CaTiF6 in R-3 was studied in r2SCAN, where its magnitude of the Ti quadrupole coupling constant equals 0.592 MHz, its highest Ti NQR frequency equals 0.127 MHz, its EFG V_zz (F) equals 5.92 ×10²¹ V/m² and its EFG asymmetry (F) equals 0.06.
CoMn in #74 was studied in r2SCAN, where its magnitude of the Co quadrupole coupling constant equals 29.0 MHz and its highest Co NQR frequency equals 6.02 MHz.
InPtNi₂ in #139 was studied in r2SCAN, where its magnitude of the In quadrupole coupling constant equals 47.6 MHz and its highest In NQR frequency equals 7.94 MHz.
Within r2SCAN, Sn₂V₃Ta₃ in #155 is found to have a magnitude of the V quadrupole coupling constant of 3.80 MHz, a highest V NQR frequency of 0.808 MHz, an EFG V_zz (Sn) of 1.06 ×10²¹ V/m² and an EFG asymmetry (Sn) of 0.31.
Within r2SCAN, AlZnPtNi in #99 is found to have a magnitude of the Zn quadrupole coupling constant of 3.78 MHz, a highest Zn NQR frequency of 1.13 MHz, an EFG V_zz (Al) of -0.27 ×10²¹ V/m², an EFG asymmetry (Al) of 0.00, a magnitude of the Al quadrupole coupling constant of 0.955 MHz and a highest Al NQR frequency of 0.286 MHz.
GaInHf₄C₂ in #187 was studied in r2SCAN, where its magnitude of the Ga quadrupole coupling constant equals 70.7 MHz, its highest Ga NQR frequency equals 35.3 MHz, its EFG V_zz (C) equals 0.27 ×10²¹ V/m² and its EFG asymmetry (C) equals 0.00.
ScCuCsCl₅ in #15 was studied in r2SCAN+rVV10, where its magnitude of the Cu quadrupole coupling constant equals 5.53 MHz, its highest Cu NQR frequency equals 2.79 MHz, its EFG V_zz (Sc) equals -1.30 ×10²¹ V/m², its EFG asymmetry (Sc) equals 0.46, its magnitude of the Sc quadrupole coupling constant equals 6.93 MHz and its highest Sc NQR frequency equals 1.45 MHz.
Cd₂PbCl₆ in #162 was studied in r2SCAN+rVV10, where its magnitude of the Cl quadrupole coupling constant equals 18.5 MHz and its highest Cl NQR frequency equals 9.46 MHz.
Within r2SCAN, Sr₂Li₃C₆O₆N₆F in #176 is found to have a magnitude of the O quadrupole coupling constant of 7.61 MHz, a highest O NQR frequency of 2.03 MHz, an EFG V_zz (N) of 5.30 ×10²¹ V/m², an EFG asymmetry (N) of 0.90, a magnitude of the N quadrupole coupling constant of 2.62 MHz and a highest N NQR frequency of 2.55 MHz.
OsCaBaO₆ in #149 was studied in r2SCAN, where its magnitude of the Ca quadrupole coupling constant equals 1.86 MHz, its highest Ca NQR frequency equals 0.399 MHz, its EFG V_zz (O) equals 2.81 ×10²¹ V/m², its EFG asymmetry (O) equals 0.96, its magnitude of the O quadrupole coupling constant equals 1.74 MHz and its highest O NQR frequency equals 0.464 MHz.
Within r2SCAN+rVV10, MnTi2S6 in P-3m1 is found to have a magnitude of the Ti quadrupole coupling constant of 11.0 MHz and a highest Ti NQR frequency of 2.37 MHz.
Within r2SCAN+rVV10, ScNa₃I₄Br₂ in #5 is found to have a magnitude of the Br quadrupole coupling constant of 71.8 MHz and a highest Br NQR frequency of 38.0 MHz.
Within r2SCAN, TiHf₃Sb₂ in #71 is found to have a magnitude of the Sb quadrupole coupling constant of 22.3 MHz and a highest Sb NQR frequency of 6.68 MHz.
Within r2SCAN, SnMgNa₂ in #194 is found to have a magnitude of the Mg quadrupole coupling constant of 14.2 MHz, a highest Mg NQR frequency of 4.27 MHz, an EFG V_zz (Sn) of 4.76 ×10²¹ V/m² and an EFG asymmetry (Sn) of 0.00.
Within r2SCAN, RuNiFe₂P₂ in #26 is found to have a magnitude of the Ru quadrupole coupling constant of 25.9 MHz and a highest Ru NQR frequency of 7.15 MHz.
MgNiPdF6 in P42nm was studied in r2SCAN+U, where its magnitude of the Ni quadrupole coupling constant equals 2.66 MHz and its highest Ni NQR frequency equals 1.34 MHz.
In₂Ag₂La₂Ba in #166 was studied in r2SCAN, where its magnitude of the In quadrupole coupling constant equals 77.5 MHz and its highest In NQR frequency equals 12.9 MHz.
Within r2SCAN, LiCoGe in P4/nmm is found to have a magnitude of the Co quadrupole coupling constant of 6.91 MHz, a highest Co NQR frequency of 1.48 MHz, an EFG V_zz (Ge) of 0.37 ×10²¹ V/m², an EFG asymmetry (Ge) of 0.00, a magnitude of the Ge quadrupole coupling constant of 1.75 MHz and a highest Ge NQR frequency of 0.292 MHz.
NpRbCsS₃ in #15 was studied in r2SCAN+rVV10, where its magnitude of the Rb quadrupole coupling constant equals 12.7 MHz and its highest Rb NQR frequency equals 6.70 MHz.
lanthanum gallate (LaGaO₃) in #140 was studied in r2SCAN, where its magnitude of the Ga quadrupole coupling constant equals 1.48 MHz and its highest Ga NQR frequency equals 0.742 MHz. Measurements on LaGaO3 (Pnma) find a quadrupole coupling of 2 MHz (for Ga, for ⁶⁹Ga, by solid-state NMR, on a powder).
Within r2SCAN, GaIn₅Ca₂ in #139 is found to have a magnitude of the Ga quadrupole coupling constant of 16.9 MHz and a highest Ga NQR frequency of 8.46 MHz.
CuCaP₂ in #63 was studied in r2SCAN, where its magnitude of the Cu quadrupole coupling constant equals 11.8 MHz and its highest Cu NQR frequency equals 6.70 MHz.
Co₃TaTi₂ in #123 was studied in r2SCAN, where its magnitude of the Ta quadrupole coupling constant equals 332 MHz and its highest Ta NQR frequency equals 71.0 MHz.
Ba2LaAlSe5 in Cmc21 was studied in r2SCAN+rVV10, where its magnitude of the Al quadrupole coupling constant equals 6.48 MHz and its highest Al NQR frequency equals 1.91 MHz.